{"compound": "PdTe2", "space_group": "Pa-3", "method": "PBE", "remark": "doubtful: the k-mesh, or the interpolation on it, may be too coarse", "Hill-averaged shear modulus GH [GPa]": 25.14, "Young's modulus E in the Hill approximation [GPa]": 67.86, "stiffness matrix element C11 [GPa]": 109.0, "stiffness matrix element C12 [GPa]": 58.33, "stiffness matrix element C44 [GPa]": 25.02, "ν_VRH": 0.350}
{"compound": "S2Se2SnV", "system": "freestanding sheet", "method": "rSCAN", "remark": "doubtful: it includes the strain energy of another functional's geometry", "enthalpy of formation [eV atom⁻¹]": -0.6}
{"compound": "Al2GaSb3", "space_group": "P-3m1, no. 164", "method": "RPBE+D3+SOC", "density of states N(E) averaged over approximately EF ± 0.4 eV [states/eV per atom]": 0.520}
{"compound": "AuCrTe2", "space_group": "P-3m1", "method": "vdW-DF-cx", "mean atomic volume [Å³ per atom]": 23}
{"compound": "wurtzite GaN", "method": "PBEsol+D3(BJ)", "mean atomic volume [Å³ per atom]": 11, "experimental value": "volume = 11.52 Å³/atom (diffraction)"}
{"compound": "delafossite CuO2Sc", "space_group": "R-3m, no. 166", "system": "uniaxial strain ε = -1.2% along [0001]", "method": "rigid-ion Morse (force field)", "E_strained − E_unstrained [meV atom⁻¹]": 2.766, "stress along the uniaxial loading direction (positive for tension) [GPa]": -5.829}
{"compound": "Hf3La4O12", "space_group": "R-3, no. 148", "method": "PBE", "calculated direct band gap [eV]": 4.302}
{"compound": "awaruite (FeNi3)", "system": "uniaxial strain ε = +0.5% along [001]", "method": "EAM (force field)", "E_strained − E_unstrained [meV atom⁻¹]": 0.191, "stress along the uniaxial loading direction (positive for tension) [GPa]": 1.181}
{"compound": "MoP3TaW", "space_group": "P3m1, no. 156", "method": "PBEsol", "enthalpy of formation [eV atom⁻¹]": -0.7}
{"compound": "MoNb", "space_group": "Cmmm, no. 65", "system": "+1.5% [010]/[100] shear strain", "method": "LDA", "remark": "without LO-TO splitting", "highest Γ-point phonon frequency [cm⁻¹]": 257}
{"compound": "BiLiO3", "space_group": "R-3c, no. 167", "method": "SevenNet-0 (machine-learned potential)", "bulk modulus B0 [GPa]": 98}
{"compound": "Pt2SSe2Te", "space_group": "P3m1, no. 156", "method": "PBE+D3(BJ)", "enthalpy of formation [eV atom⁻¹]": 0.0}
{"compound": "SrHfS3", "space_group": "P4mm", "method": "AM05", "calculated Eg [eV]": 0.6}
{"compound": "B1 CTa", "system": "(001) biaxial strain, ε∥ = -3%, ε⊥ = 0", "method": "PET-OMat-S (machine-learned potential)", "E_strained − E_unstrained [meV atom⁻¹]": 59.07, "average in-plane normal stress (+ tensile, − compressive) [GPa]": -30.30}
{"compound": "CoPtRuSi6", "space_group": "P3m1, no. 156", "method": "LDA", "density of states N(E) averaged over approximately EF ± 0.2 eV [states/eV per atom]": 0.352}
{"compound": "Se4Ti5", "space_group": "I4/m, no. 87", "system": "(001) in-plane biaxial strain of -0.75%", "method": "PET-MAD-S 1.6 (machine-learned potential)", "mean atomic volume [Å³ per atom]": 18}
{"compound": "F2HK", "space_group": "I4/mcm, no. 140", "system": "(110) in-plane biaxial strain of +2.4%", "method": "LDA", "calculated direct band gap [eV]": 7.062}
{"compound": "CsPbIBr2", "space_group": "P4/mmm", "method": "r2SCAN", "mean atomic volume [Å³ per atom]": 45}
{"compound": "GaLa2O6Ti", "space_group": "P4/mmm, no. 123", "system": "at 20 GPa", "method": "r2SCAN+D3(BJ)-ATM", "largest atomic spin magnetic moment [Bohr magnetons]": 0.345}
{"compound": "CGe2Si9", "space_group": "P3m1, no. 156", "method": "PBEsol", "density of states N(E) averaged over approximately EF ± 0.4 eV [states/eV per atom]": 0.085}
{"compound": "Si5Sn", "space_group": "I-4m2, no. 119", "method": "PBEsol", "remark": "without LO-TO splitting", "highest Γ-point phonon frequency [cm⁻¹]": 475}
{"compound": "Fe4Se3Te", "space_group": "Pmm2", "system": "-1% biaxial strain in the (001) plane", "method": "PBEsol", "remark": "doubtful", "net magnetization [μB per atom]": 0.8}
{"compound": "hexagonal-diamond Ge", "space_group": "P63/mmc", "system": "-3% biaxial strain in the (0001) plane", "method": "PET-OMat-S (machine-learned potential)", "remark": "without LO-TO splitting", "highest Γ-point phonon frequency [cm⁻¹]": 296, "experimental value": "unstrained Ge (4-layer polytype, P63/mmc): highest zone-centre phonon = 299 cm⁻¹ (powder, Raman)"}
{"compound": "MoNTi", "space_group": "I41md, no. 109", "system": "uniaxial ε_[100] = +2.4%, ε⊥ = 0", "method": "PBEsol", "mean nearest-neighbour distance [angstrom]": 2.034, "shortest bond length from N to its first coordination sphere [angstrom]": 2.017, "d_max from N to its first coordination shell [angstrom]": 2.147}